Calculated properties

compound  symmetry  system  observed  method  remark  average volume per atom [Å3/atom]
Ta4ReWMnFe  Pmm2  -  -  r2SCAN  doubtful  15
Fe₂Pd₅Pt₂  C2/m  antiferromagnetic order between adjacent (010) planes  -  PBEsol  -  14
MgTaNi2  P4/mmm  -  -  r2SCAN  -  15
MoS₂  P-6m2  -  MoS2 (R3m): volume = 17.73 Å³/atom (diffraction)  PET-OMat-S+D3(BJ) (machine-learned potential)  -  18
rhombohedral AgBiSe₂  -  -  volume = 24.77 Å³/atom (diffraction)  MACE-MPA-0 (machine-learned potential)  -  25
Ag₂S₅Sb₂Se  Cm  at p = 3 GPa  -  r2SCAN  -  23
Ge₂Se₃Sn₄Te₃  P2/m  at p = 4 GPa  -  PBEsol  -  25
Ca3WO6  P21/c  +0.5% biaxial strain in the (100) plane  unstrained Ca3WO6 (P21/c): volume = 12.91 Å³/atom (diffraction)  SevenNet-0 (machine-learned potential)  -  13